How well do first-principles methods describe 4H-NbSe2 (P-6m2)?

### Volume
| source | value | notes |
|---|---|---|
| r2SCAN+D3(BJ) | 21.78 Å³/atom | calculated |
| PBE+D3(BJ) | 20.64 Å³/atom | calculated |
| r2SCAN+rVV10 | 22.41 Å³/atom | calculated |
| rev-vdW-DF2 | 21.56 Å³/atom | calculated |
| lab | 21.56 Å³/atom | diffraction |
| lab | 22.24 Å³/atom | diffraction |

### Lattice constant a
| source | value | notes |
|---|---|---|
| PBE+D3(BJ) | 3.421 Å | calculated |
| r2SCAN+D3(BJ) | 3.46 Å | calculated |
| lab | 3.449 Å | layered hexagonal |
| lab | 3.44 Å | 4-layer polytype, refined powder X-ray diffraction |
| lab | 3.444 Å | 4Ha, 293 K |
| lab | 3.48 Å | diffraction |

### Band gap
| source | value | notes |
|---|---|---|
| rev-vdW-DF2 | 0.00 eV | calculated |
| PBEsol+DMFT | 0.00 eV | calculated |
| r2SCAN+D3(BJ) | 0.00 eV | calculated |
| SCAN+rVV10 | 0.00 eV | calculated |
| PBE+D3(BJ) | 0.00 eV | calculated |
| MS2 | 0.00 eV | calculated |
| optB88-vdW | 0.00 eV | calculated |
| DFT-PBEsol | 0.00 eV | calculated |
| DFT (LDA) | 0.00 eV | calculated |
| DFT-r2SCAN | 0.00 eV | calculated |
| LDA+SOC | 0.00 eV | calculated |
| r2SCAN+rVV10 | 0.00 eV | calculated |
| lab | 0 eV | a metal, no gap |

### Density
| source | value | notes |
|---|---|---|
| r2SCAN+rVV10 | 6.2 g/cm³ | calculated |
| PBE+D3(BJ) | 6.726 g/cm³ | calculated |
| r2SCAN+D3(BJ) | 6.351 g/cm³ | calculated |
| lab | 6.28 g/cm³ | layered hexagonal |

### Lattice constant c
| source | value | notes |
|---|---|---|
| PBE+D3(BJ) | 24.45 Å | calculated |
| r2SCAN+D3(BJ) | 25.26 Å | calculated |
| lab | 25.24 Å | 4-layer polytype, refined powder X-ray diffraction |
| lab | 25.23 Å | 4Ha, 293 K |